crystal & space group & system & method & result & measured \\
\hline
fcc Pt & - & +2.4% biaxial strain in the (001) plane & PBEsol & density of states within about 0.2 eV of the Fermi energy 1.774 states/eV per atom; mean Fermi velocity ⟨v_F⟩ 4.277 10⁵ m/s; directionally averaged bare plasma frequency 8.802 eV; free-carrier plasma energy in the ab plane 8.759 eV; ω_p ∥ c 8.887 eV; product of resistivity and electron mean free path, averaged over directions 3.547 10⁻¹⁶ Ω m² & unstrained Pt (Fm-3m): plasma energy 6.6 eV (300 K, infrared Drude fit); unstrained Pt (fcc, Fm-3m): plasma energy 5.15 eV (optical) \\
Al₂BaSi₂ & I4/mmm & - & PBEsol & density of states within about 0.2 eV of the Fermi energy 0.252 states/eV per atom & - \\
hexagonal MgB₂ & - & -1.6% uniaxial strain along [0001] & PBE & density of states within about 0.2 eV of the Fermi energy 0.232 states/eV per atom; mean Fermi velocity ⟨v_F⟩ 8.420 10⁵ m/s; directionally averaged bare plasma frequency 7.086 eV; free-carrier plasma energy in the ab plane 7.080 eV; ω_p ∥ c 7.098 eV; product of resistivity and electron mean free path, averaged over directions 9.066 10⁻¹⁶ Ω m² & MgB2 (P6/mmm): plasma energy 6.3 eV (roughly, along c, from the spectral weight below 1.7 eV, at room temperature, by ellipsometry and reflectivity, on a single crystal); unstrained MgB2 (P6/mmm): plasma energy 6.3 eV (in the basal plane, 295 K, ellipsometry and reflectivity) \\
B2 FeTi & - & on the lattice of TiRe & PBEsol & density of states within about 0.2 eV of the Fermi energy 0.401 states/eV per atom; mean Fermi velocity ⟨v_F⟩ 2.876 10⁵ m/s; VRH shear modulus G 63.57 GPa; Hill Young's modulus E_H 156.1 GPa; C11 238.6 GPa; C12 24.07 GPa & unstrained FeTi (B2 (CsCl type), Pm-3m): C11 310 GPa (ultrasonic resonance and velocity), C12 86 GPa (ultrasonic resonance and velocity) \\
antifluorite SnMg₂ & - & at 0.5 GPa & PBEsol & density of states within about 0.2 eV of the Fermi energy 0.078 states/eV per atom; VRH shear modulus G 29.32 GPa; Hill Young's modulus E_H 72.58 GPa; C11 79.45 GPa; C12 29.42 GPa; C44 32.60 GPa & SnMg2 (Fm-3m) at ambient pressure: shear modulus 34.2 GPa (single crystal, isotropic average of measured single-crystal elastic constants), C11 82.4 GPa (sound velocities), C12 20.8 GPa (300 K), C44 36.6 GPa (sound velocities) \\
Ir₃Nb & Pm3̄m & - & PBEsol & density of states within about 0.2 eV of the Fermi energy 0.393 states/eV per atom; mean Fermi velocity ⟨v_F⟩ 6.115 10⁵ m/s; VRH shear modulus G 222.7 GPa; Hill Young's modulus E_H 550.2 GPa; C11 570.1 GPa; C12 234.8 GPa & - \\
rock-salt TiC & Fm-3m & -0.8% biaxial strain in the (001) plane & optB88-vdW & density of states within about 0.2 eV of the Fermi energy 0.145 states/eV per atom; directionally averaged bare plasma frequency 3.582 eV; free-carrier plasma energy in the ab plane 3.585 eV; ω_p ∥ c 3.578 eV; product of resistivity and electron mean free path, averaged over directions 23.60 10⁻¹⁶ Ω m²; ρλ figure of merit for basal-plane transport 23.77 10⁻¹⁶ Ω m² & - \\
TiHfC & R3m & - & PBE & density of states within about 0.2 eV of the Fermi energy 0.611 states/eV per atom; mean Fermi velocity ⟨v_F⟩ 3.140 10⁵ m/s & - \\